Simulation summary

According to optB88-vdW, NbMo in Pm-3m has a DOS within ~0.2 eV of EF of 0.605 states/eV per atom.

According to hybrid DFT (HSE06), rhombohedral Pb3VPO8 in #160 has a calculated minimum direct energy gap of 4.473 eV.

According to PET-OMat-S (machine-learned potential), orthorhombic LiLaCdAs2 in #47 has a formation energy per atom of -0.75 eV per atom.

According to DFT (PBE), tetragonal SrCu2O2 in #141 (-1.6% biaxial strain parallel to (001)) has an E(ε) − E(0) of 2.378 meV per atom and a mean biaxial stress (tension positive) of -1.442 GPa.

At the revPBE level, monoclinic SnGeSb4Se8 in #10 shows a DOS within ~0.4 eV of EF of 0.464 states/eV per atom.

According to SevenNet-l3i5+D3(BJ) (machine-learned potential), monoclinic CdHg2Zn3S6 in #8 has a min. optical phonon freq. at Γ (imag. as negative) of 21.78 cm⁻¹.

At the r²SCAN+D3(BJ) level, rhombohedral GaB2N3 in #155 shows a formation energy per atom of -0.58 eV per atom.

According to revPBE, trigonal Rb2CuSbCl6 in #164 (under an applied pressure of 4.5 GPa) has a calculated minimum direct energy gap of 1.734 eV.

At the GFN1-xTB (tight binding) level, monoclinic TaW7 in #12 (-0.75% biaxial strain parallel to (001)) shows a cell volume per atom of 16.5 A^3/atom.

Experiment gives EuZrSe3 (Pnma) a = 8.849, b = 3.937, c = 14.348 Å (diffraction, on the paper's own axes). According to PBE+U, orthorhombic EuZrSe3 in #62 has a cell length a of 9.029 Å, a unit cell dimension b of 3.977 Å and a lattice constant c of 14.52 Å.

At the DFT (PBE) level, TaNbRu2 in I4/mmm (at 7.5 GPa) shows a (V − V0)/V0 of -2.838 %.

According to DFT (LDA), orthorhombic MnSnBi in #69 has a polycrystalline longitudinal sound velocity of 3.175 km s⁻¹, a transverse acoustic velocity vT in polycrystalline form of 1.715 km s⁻¹ and an elastic Debye temperature θD of 206.6 K.